formula, space group, case, theory, remark, calculated VBM–CBM gap [eV], experiment
SrO, No. 194, "+2% biaxial strain in the (11-20) plane, other dimensions held", HSE06, -, 4.31, unstrained SrO (Fm-3m): band gap = 6.0 eV
FeCoPI, -, "sheet, +2% biaxial strain in its plane", r²SCAN, -, 0.00, -
Hf₄Cr₃, No. 139, -, optPBE-vdW, -, 0.00, -
BiSc₃N, No. 221, -, MN15-L, -, 0.00, -
Ba2RuNbO6, P4/mmm, P4/mmm order with 67% unlike pairs, r²SCAN, -, 0.00, -
AlIn₅As₄Sb₂, No. 25, +5.4% shear strain between [010] and [100], TM, -, 0.00, -
BiAu₃Na₂RbP, No. 160, -, AM05, -, 0.46, -
InPt₂, No. 194, "+2% biaxial strain in the (0001) plane, other dimensions held", WC, -, 0.00, -
Mg3Y4Co2, P2/m, +1.5% uniaxial strain along [100], HSE06, -, 0.00, -
IrRhSrGe₂, No. 119, -, HSE06, -, 0.00, -
CuPt₃Co₃, No. 8, +6.75% shear strain between [001] and [010], HSEsol, -, 0.00, -
W3VS7Te, P3m1, spins ferromagnetic, LDA, -, 0.00, -
AlFe₁₄Mn, No. 65, -, optPBE-vdW, -, 0.00, -
Rh, Fm-3m, -1% biaxial strain in the (110) plane, HISS, -, 0.00, "unstrained Rh (Fm-3m): band gap = 0 eV (a metal, no gap)"
Fe₂Si₈As₃P₅, No. 1, P1 order with 47% unlike pairs, GGA-PBEsol, -, 0.78, -
HfSiC₂, No. 160, +2.25% uniaxial strain along [0001], r²SCAN, -, 0.85, -
C₁₈H₁₀Cl₂O₂Te₂, No. 2, -, r2SCAN+D3(BJ)-ATM, -, 1.03, -
Y2PtZn, P4/mmm, on the lattice of Y2NiZn, HSE06, -, 0.00, -
AlZn₂AgSe₄, No. 6, -, GGA-PBEsol, doubtful: the gap is so narrow that the bands may be crossed or inverted, 0.07, -
CrNi5, P4/mmm, -, mBEEF, -, 0.00, -
B2 MnNi, No. 221, +2% uniaxial strain along [001], HSE06, -, 0.00, "unstrained MnNi (L1_0, P4/mmm): band gap = 0 eV (a metal, no gap)"
AlZnHf₂, No. 47, -, HSE12, -, 0.00, -
NiPd₂Pt₂Co₃, No. 115, -, v2-sregTM, -, 0.00, -
AlGa₂Co₃, No. 139, -, GGA-PBEsol, -, 0.00, -